Computed values

- Ti2SiGe (Pmmm), +3% biaxial strain in the (001) plane: DFT (PBEsol) electronic density of states near the Fermi level (within about 0.2 eV) 0.570 states/eV per atom, direction-averaged in-plane stress σip (positive for tension) 4.765 GPa
- TaRu3 (Pm-3m, cubic), cell parameters taken from TaCo3: DFT (r2SCAN) electronic density of states near the Fermi level (within about 0.2 eV) 0.762 states/eV per atom, ⟨vF⟩ 6.796 10⁵ m/s
- RuNiAl2 (P4/mmm), +2% biaxial strain in the (001) plane: DFT (PBEsol) electronic density of states near the Fermi level (within about 0.2 eV) 0.344 states/eV per atom, ⟨vF⟩ 5.359 10⁵ m/s, strain-induced change in total energy 10.04 meV/atom, direction-averaged in-plane stress σip (positive for tension) 6.652 GPa
- MnWSi2 (Amm2): DFT (PBE) electronic density of states near the Fermi level (within about 0.2 eV) 0.655 states/eV per atom, ⟨vF⟩ 2.587 10⁵ m/s
- TaNbAsP (Imm2, orthorhombic): TPSS electronic density of states near the Fermi level (within about 0.2 eV) 0.147 states/eV per atom
- Ge2Al2S5 (P-3m1, trigonal): r²SCAN+rVV10 (remark: doubtful) electronic density of states near the Fermi level (within about 0.2 eV) 0.029 states/eV per atom
- WSiC2 (P3m1): DFT (PBE) electronic density of states near the Fermi level (within about 0.2 eV) 0.273 states/eV per atom, ⟨vF⟩ 4.541 10⁵ m/s
- FeCoPdMn (Pmmm): DFT (PBEsol) electronic density of states near the Fermi level (within about 0.2 eV) 0.868 states/eV per atom, ⟨vF⟩ 2.947 10⁵ m/s, spin polarization near EF -58.09 %, largest on-site spin moment 3.462 μB
- LaBiRu2O6 (R32), at 7.5 GPa: DFT (PBE) electronic density of states near the Fermi level (within about 0.2 eV) 0.509 states/eV per atom, spin polarization near EF -68.65 %, largest on-site spin moment 0.776 μB
- WMoGe2Si2 (Cm, monoclinic): optB88-vdW electronic density of states near the Fermi level (within about 0.2 eV) 0.140 states/eV per atom
- AuCu3 (P-6m2, hexagonal): AM05 electronic density of states near the Fermi level (within about 0.2 eV) 0.316 states/eV per atom, ⟨vF⟩ 10.29 10⁵ m/s
- LiFe2AgO6 (R32): DFT (PBEsol) (remark: doubtful) electronic density of states near the Fermi level (within about 0.2 eV) 0.492 states/eV per atom, spin polarization near EF -16.85 %
- alpha-yttrium trialuminide: DFT (r2SCAN) (remark: doubtful) electronic density of states near the Fermi level (within about 0.2 eV) 0.278 states/eV per atom
- MnFePd3Ni3 (Pmmm), +0.8% uniaxial strain along [010]: DFT (r2SCAN) electronic density of states near the Fermi level (within about 0.2 eV) 0.477 states/eV per atom, spin polarization near EF -43.52 %, largest on-site spin moment 3.996 μB, strain-induced change in total energy 0.382 meV/atom, applied uniaxial stress (σ > 0 for tension) 1.242 GPa
- TiRu2Ir (P4/mmm, tetragonal): DFT (PBEsol) electronic density of states near the Fermi level (within about 0.2 eV) 1.110 states/eV per atom, ⟨vF⟩ 3.435 10⁵ m/s
- SnAg2Cu (Fm-3m, cubic), at 12 GPa: DFT-LDA electronic density of states near the Fermi level (within about 0.2 eV) 0.201 states/eV per atom
- TaRuO4 (Cmmm, orthorhombic): DFT (PBE) electronic density of states near the Fermi level (within about 0.2 eV) 0.536 states/eV per atom, spin polarization near EF -49.60 %, G_Hill 75.80 GPa, VRH-averaged elastic modulus E 204.8 GPa, largest on-site spin moment 0.597 μB, VRH Poisson's ratio 0.351
- Nb2SSe3 (P3m1, trigonal): DFT (r2SCAN) electronic density of states near the Fermi level (within about 0.2 eV) 0.880 states/eV per atom
- CuAl5 (Amm2, orthorhombic): DFT (r2SCAN) electronic density of states near the Fermi level (within about 0.2 eV) 0.371 states/eV per atom
- Cu3Al5 (Pm, monoclinic), biaxially strained by -3.6% in the (001) plane: DFT (PBE) electronic density of states near the Fermi level (within about 0.2 eV) 0.273 states/eV per atom, strain-induced change in total energy 18.24 meV/atom, direction-averaged in-plane stress σip (positive for tension) -5.613 GPa
- NaSn2As2 (R-3m): DFT-LDA electronic density of states near the Fermi level (within about 0.2 eV) 0.314 states/eV per atom
- TiMoSi4 (F222, orthorhombic), +2% axial strain along [100] at fixed cross-section: DFT (PBEsol) electronic density of states near the Fermi level (within about 0.2 eV) 0.392 states/eV per atom, strain-induced change in total energy 6.413 meV/atom, applied uniaxial stress (σ > 0 for tension) 7.661 GPa
- MnFePd6 (P4/mmm, tetragonal): revPBE electronic density of states near the Fermi level (within about 0.2 eV) 0.716 states/eV per atom, spin polarization near EF -18.51 %, largest on-site spin moment 3.901 μB
- SnGe (Pmma), at 6 GPa: DFT (PBEsol) (remark: doubtful) electronic density of states near the Fermi level (within about 0.2 eV) 0.067 states/eV per atom
- GaAlNP (Pmm2, orthorhombic), +0.75% [100] uniaxial strain: DFT (PBEsol) (remark: doubtful) electronic density of states near the Fermi level (within about 0.2 eV) 0.042 states/eV per atom
- Cu6GaBi (P-6m2, hexagonal), biaxially strained by +1% in the (0001) plane: AM05 electronic density of states near the Fermi level (within about 0.2 eV) 0.301 states/eV per atom
- germanium-II: DFT (PBEsol) electronic density of states near the Fermi level (within about 0.2 eV) 0.413 states/eV per atom, ⟨vF⟩ 13.26 10⁵ m/s
- Ba2TiPbO6 (P4/mmm, tetragonal): AM05 (remark: doubtful) electronic density of states near the Fermi level (within about 0.2 eV) 0.035 states/eV per atom
- cubic perovskite BaMoO3 (Pm-3m, cubic), +2% biaxial strain in (110), no Poisson relaxation: vdW-DF-C09 (remark: doubtful: the k-mesh, or the interpolation on it, may be too coarse) electronic density of states near the Fermi level (within about 0.2 eV) 0.402 states/eV per atom
- CeRhIn5 (P4/mmm, tetragonal): DFT (r2SCAN) electronic density of states near the Fermi level (within about 0.2 eV) 0.491 states/eV per atom, spin polarization near EF 29.26 %, largest on-site spin moment 0.928 μB; vs experiment: ordered moment 0.54 μB (tetragonal HoCoGa5-type, single crystal, for Ce, 1.5 K, unpolarized single-crystal neutron diffraction)
- Cr3TaCN3 (P3m1, trigonal): SCAN electronic density of states near the Fermi level (within about 0.2 eV) 0.381 states/eV per atom
- PbGe4 (I-4m2), +3.6% biaxial strain in the (001) plane: DFT (PBEsol) electronic density of states near the Fermi level (within about 0.2 eV) 0.150 states/eV per atom, strain-induced change in total energy 17.01 meV/atom, direction-averaged in-plane stress σip (positive for tension) 2.684 GPa